Computed values

Within rigid-ion Morse (force field), MgZnO2 [Cm] (at 2 GPa) is found to have a V/N of 11.7 Å³ per atom.
Within LDA, InGaN2 [P3m1] is found to have a V/N of 13.0 Å³ per atom.
ordered W₀.₅Mo₀.₅S₂ [P6̄m2, No. 187] (-1.2% strain applied along the [112̄0] axis) was studied in GFN1-xTB (tight binding), where its V/N equals 17.2 Å³ per atom.
Within PBEsol, ordered Hf₀.₂₅Zr₀.₇₅S₂ [Cmmm, No. 65] is found to have a V/N of 19.5 Å³ per atom.
CoPt₂PdSi₄ (cobalt platinum palladium silicide) [Pm, No. 6] was studied in SevenNet-0 (machine-learned potential), where its V/N equals 14.4 Å³ per atom.
Within PBE+D3, AlN [Fm-3m] is found to have a V/N of 8.3 Å³ per atom. In experiments on AlN (P63mc), the volume is 10.43 Å³/atom (diffraction).
Within PBEsol, Mn₂OSe [P4̄m2, No. 115] (ε_biax = +1% in the (001) plane) is found to have a V/N of 15.8 Å³ per atom.
Within PBEsol, PbMg₅S₃Se₃ [Cm, No. 8] is found to have a V/N of 25.8 Å³ per atom.
Cd₄SSe₂Te [Pm, No. 6] (-1.5% strain applied along the [010] axis) was studied in PET-MAD-S 1.6 (machine-learned potential), where its V/N equals 29.3 Å³ per atom.
Within LDA, intermetallic TlCd [P4/mmm, No. 123] is found to have a V/N of 23.7 Å³ per atom.
Within SevenNet-l3i5 (machine-learned potential), Pb₂GaVO₆ (lead gallium vanadium oxide) [Pmm2, No. 25] is found to have a V/N of 14.0 Å³ per atom.
beta-quartz SiO₂ (ε_biax = -1.6% in the (0001) plane) was studied in BKS (force field), where its V/N equals 13.6 Å³ per atom. Measurements on unstrained SiO2 (P6222) find a volume of 13.23 Å³/atom (diffraction).
Within CHGNet 0.3.0+D3(BJ) (machine-learned potential), cubic CsPbF₃ (+1% strain applied along the [001] axis) is found to have a V/N of 23.2 Å³ per atom. Experiment gives unstrained CsPbF3 (Pm-3m) a volume of 22.12 Å³/atom (diffraction).
intermetallic PdCu₂Sn [P6̄m2, No. 187] was studied in r²SCAN, where its V/N equals 16.8 Å³ per atom.
TiCrAlC (titanium chromium aluminum carbide) [P3m1, No. 156] was studied in PBEsol, where its V/N equals 12.1 Å³ per atom.
Within PBE, Mg₂CrB₆ (magnesium chromium boride) [P6/mmm, No. 191] is found to have a V/N of 8.9 Å³ per atom.